RuCo3Si8 in R-3m, at 7.5 GPa | GFN1-xTB (tight binding) | cell volume per atom: 13.8 Å^3/atom
rutile (titanium(IV) oxide), at 3 GPa | TASK (remark: doubtful) | electron band mass: 0.90 m_0 [experiment: TiO2 (anatase, I41/amd) at ambient pressure: electron mass 1 m_e (approximate)]
Cs2SnGeBr3Cl3 in Pmmm, #47, -3% biaxial strain in the (001) plane | GGA-PBEsol | cell volume per atom: 31.4 Å^3/atom
RuCo2Ni in P4/mmm | GGA-PBEsol (remark: not the ground state) | heat of formation: 0.12 eV/atom
SnZrTi2O8 (tin zirconium titanium oxide) in Pmm2, #25, at 6 GPa | rigid-ion Morse (force field) | cell volume per atom: 11.1 Å^3/atom
intermetallic Mg2CdPb in F-43m, #216, on the lattice of Li2CdPb | PBE+D3(BJ) | near-Fermi-level density of states (DOS, window half-width ≈ 0.2 eV): 0.367 states/eV per atom
Ag2LiScBr6 in Fm-3m, at 6 GPa | GLLB-SC | electron band mass: 0.28 m_0
ordered Hf0.5Zr0.5O2 in P2_1/m, #11 | HSE06@PBE | theoretical lowest direct band-gap energy E_dir: 6.383 eV
ordered Si0.5Sn0.5 in P3m1, #156 | GGA-PBE | theoretical density: 4.392 g/cm³ | mean nearest-neighbour distance: 2.543 Å | unit cell dimension a: 4.254 Å | lattice parameter c: 10.62 Å | ⟨d⟩ from the Sn site to its 4 NNs: 2.726 Å
MgSn2O3 (magnesium tin oxide), atomically thin sheet | PBE+D3(BJ) | theoretical lowest direct band-gap energy E_dir: 2.373 eV
intermetallic CrFePtNi in Pmm2, #25, -0.75% biaxial strain in the (100) plane | GGA-PBEsol | near-Fermi-level density of states (DOS, window half-width ≈ 0.4 eV): 0.950 states/eV per atom | maximum spin magnetic moment on a single atom: 2.414 Bohr magnetons | strain energy: 2.097 meV per atom | mean biaxial stress (tension positive): -3.699 GPa
Al4P2AsN in Pmm2, #25, at 1.5 GPa | GGA-PBE | cell volume per atom: 18.0 Å^3/atom
Al3PAs2 in Cm, #8 | LDA+SOC | theoretical energy band gap: 1.23 eV
pyrochlore Sc2Mn2O7 | PBE+U | maximum spin magnetic moment on a single atom: 3.140 Bohr magnetons
rutile-type magnesium difluoride, +1.6% biaxial strain in the (001) plane, other dimensions held | GGA-PBE | mean nearest-neighbour distance: 2.029 Å | shortest Mg–X distance (X in the first shell): 2.029 Å | longest Mg bond length in the first coordination shell: 2.047 Å
B4As3Sb in Cm, -3% biaxial strain in the (001) plane | GFN1-xTB (tight binding) | cell volume per atom: 13.2 Å^3/atom
fluorite-type tin(IV) oxide in Fm-3m, #225 | r²SCAN+rVV10 | bulk modulus: 245 GPa [experiment: SnO2 (P42/mnm): bulk modulus 212.3 GPa (adiabatic)]
ZnTiWO6 (zinc titanium tungsten oxide) in Cm, #8, -1% uniaxial strain along [100] | DFT-LDA (remark: doubtful) | mh* (harmonic average over directions): 1.867 m_0
RbYS2 (rubidium yttrium sulfide) in R-3m, #166 | PET-OMAD-S (machine-learned potential) | cell volume per atom: 26.4 Å^3/atom [experiment: volume 26.95 Å³/atom (302 K, diffraction)]
Tl2InGaSe4 (thallium indium gallium selenide) in I-42m, #121, +3% uniaxial strain along [001] | GGA-PBE | cell volume per atom: 29.2 Å^3/atom
ZrBr3 in P63/mcm, +1.6% biaxial strain in the (11-20) plane | r²SCAN+D3(BJ) (remark: doubtful) | near-Fermi-level density of states (DOS, window half-width ≈ 0.2 eV): 0.312 states/eV per atom
trisilver phosphate in C2/c, #15, +2% biaxial strain in the (010) plane, other dimensions held | GGA-PBE | mh* (harmonic average over directions): 1.511 m_0 | strain energy: 3.313 meV per atom | mean biaxial stress (tension positive): 2.037 GPa
InGaAl4P6 (indium gallium aluminum phosphide) in C222, #21, +1.5% uniaxial strain along [010] | GGA-PBEsol | mh* (harmonic average over directions): 0.290 m_0 | strain energy: 1.151 meV per atom | σ (uniaxial, tension positive): 1.205 GPa
Nb6AlAs (niobium aluminum arsenide) in Pm-3, #200 | GGA-PBEsol | bulk modulus: 182 GPa